crystal & space group & system & method & remark & result & observed \\
\hline
ordered Ge$_{0.5}$Si$_{0.5}$O$_2$ & I4$_1$md & +1.5% biaxial strain in the (001) plane & DFT-PBEsol & - & static dielectric constant 15.2 & - \\
NbPt$_3$ & I4/mmm & +2.4% biaxial strain in the (001) plane & DFT-r2SCAN & - & average volume per atom 16.0 Å^3/atom & unstrained NbPt3 (P21/m): volume = 15.35 Å³/atom (diffraction) \\
Y6As2SbBi3 & C2/m & - & PET-MAD-S 1.6 (machine-learned potential) & - & shear modulus (VRH average) 35.91 GPa; VRH Young's modulus 88.92 GPa; Hill-averaged Poisson ratio 0.238; aggregate compressional wave velocity V$_P$ 3.898 km s⁻¹; polycrystalline transverse sound velocity 2.285 km s⁻¹; Debye temperature from elastic constants 246.0 K & - \\
Sr$_3$NiNb$_2$O$_9$ & P-3m1 & - & DFT-HSE06 & - & largest local magnetic moment (spin contribution) 1.724 μ_B & - \\
LaAg2O4 & I41/a & +1.5% biaxial strain in the (001) plane & DFT-r2SCAN & - & unit cell dimension a 6.176 Å; lattice parameter c 10.29 Å; mass density 7.086 g/cm³; average nearest-neighbor distance 2.138 Å; shortest center-to-vertex distance in the Ag coordination polyhedron 2.069 Å; longest Ag–neighbour distance in the first coordination sphere 2.080 Å & - \\
S2As2O9 & P21/c & at 2 GPa & DFT (LDA) & doubtful: the result may have an error that comes from the set-up or the analysis & m$_e$* 1.65 mₑ & - \\
Mg$_2$Al$_2$Se$_5$ & P-3m1 & - & PBE0 & - & calculated bandgap 2.88 eV & - \\
TiPdNi$_4$ & F-43m & - & DFT-HSE06 & - & calculated bandgap 0.00 eV & - \\
Al$_2$ZnN & Cmcm & - & BEEF-vdW & - & density of states within about 0.2 eV of the Fermi energy 0.203 states/eV per atom & - \\
ZrFe$_2$Sn & Fm-3m & on the lattice of ZrRu2Sn & SCAN & - & magnetization M 1.08 μ_B/atom & - \\
RhSn$_2$ & Fm-3m & - & v2-sregTM & - & calculated bandgap 0.00 eV & RhSn2 (C16, I4/mcm): band gap = 0 eV (a metal, no gap) \\
N & R-3c & - & HSE06+D3 & - & calculated direct gap E$_g$,dir 9.570 eV & N2 (Pa-3): optical gap = 8.5 eV (film, 6 K, VUV absorption) \\
TaNb$_2$Si$_6$ & P1 & - & DFT-PBEsol & - & E$_f$ -0.64 eV per atom & - \\
WC-type ZrTe & - & +3% uniaxial strain along [1-100] & DFT-HSE06 & doubtful: the average over energy may be far from the value at the Fermi level itself, and can even change the other way & density of states within about 0.2 eV of the Fermi energy 0.113 states/eV per atom & - \\
P$_2$S$_3$ & Pnma & - & r²SCAN+D3(BJ) & - & strong-absorption edge at α = 10 × 10⁴ cm⁻¹ 1.839 eV; refractive index at a wavelength of 193 nm 1.626; optical extinction coefficient at a wavelength of 193 nm 1.822 & - \\
ScNi$_3$Ga$_2$ & P6$_3$/mmc & - & DFT-r2SCAN & - & E$_f$ -0.56 eV per atom & - \\
C$_{18}$H$_{14}$O$_2$Se$_2$ & P-1 & - & r²SCAN+D3(BJ) & - & longest Se–neighbour distance in the first coordination sphere 1.878 Å & - \\
LuNbN$_2$ & P6$_3$/mmc & - & DFT-PBEsol & - & C$_{44}$ 195.6 GPa; Hill-averaged Poisson ratio 0.213; aggregate compressional wave velocity V$_P$ 6.931 km s⁻¹; polycrystalline transverse sound velocity 4.184 km s⁻¹; Debye temperature from elastic constants 611.4 K & - \\
C$_9$H$_9$ClO$_3$ & P2$_1$ & - & r²SCAN+D3(BJ) & - & average volume per atom 9.9 Å^3/atom & volume = 10.29 Å³/atom (122 K, diffraction) \\
PbHfS3 & R3c & -1.6% biaxial strain in the (0001) plane & DFT-PBEsol & - & m$_e$* 0.36 mₑ & - \\
CoTiO$_3$ & Pnma & - & DFT-r2SCAN & - & mass density 5.198 g/cm³; average nearest-neighbor distance 1.968 Å; unit cell dimension a 5.171 Å; cell length b 7.425 Å; lattice parameter c 5.153 Å; average distance from the Co site to its 4 nearest neighbors 2.035 Å & CoTiO3 (rhombohedral, R-3): density = 5 g/cm³ (298 K) \\
Rh7Al & Fm-3m & - & GFN1-xTB (tight binding) & - & aggregate compressional wave velocity V$_P$ 5.306 km s⁻¹; polycrystalline transverse sound velocity 3.016 km s⁻¹; Debye temperature from elastic constants 418.9 K & - \\
Fe$_7$Al & I4/mmm & - & DFT (LDA) & - & μ$_{orb}$ of the most magnetic element 0.037 μ_B; Hill-averaged Poisson ratio 0.297; aggregate compressional wave velocity V$_P$ 6.722 km s⁻¹; polycrystalline transverse sound velocity 3.610 km s⁻¹; Debye temperature from elastic constants 546.9 K & - \\
C$_{18}$H$_{10}$Cl$_2$O$_2$Se$_2$ & P2$_1$/c & - & mTASK & - & m$_e$* 2.58 mₑ & - \\
IrAl$_8$ & I4/mmm & - & SCAN & - & density of states within about 0.2 eV of the Fermi energy 0.417 states/eV per atom & - \\
CeNi$_2$P$_2$ & I4/mmm & - & DFT (LDA) & - & density of states within about 0.2 eV of the Fermi energy 1.113 states/eV per atom & - \\
Ti3Pd3Ge2Si & Imm2 & - & LMBJ & - & calculated direct gap E$_g$,dir 0.847 eV & - \\
Pb$_4$Fe$_3$O$_8$F & P4/mmm & at 3 GPa & AM05 & - & magnetization M 0.75 μ_B/atom & - \\
CuMoO4 & Cmcm & +1.6% uniaxial strain along [100] & DFT-HSE06 & - & unit cell dimension a 5.722 Å; cell length b 9.328 Å; lattice parameter c 5.923 Å; mass density 4.696 g/cm³; average nearest-neighbor distance 1.798 Å; shortest center-to-vertex distance in the O coordination polyhedron 1.696 Å & - \\
Na2Li2ZrS2O2 & C2/m & - & WC & - & calculated bandgap 1.43 eV & - \\
BaAg$_2$MnSe$_4$ & I222 & - & DFT-PBEsol & - & density of states within about 0.2 eV of the Fermi energy 0.357 states/eV per atom; spin polarisation in the vicinity of the Fermi level 76.99 %; largest local magnetic moment (spin contribution) 3.115 μ_B & - \\
MgNbFeAl & F-43m & on the lattice of MgNbRuAl & DFT-PBEsol & - & m$_e$* 0.38 mₑ & - \\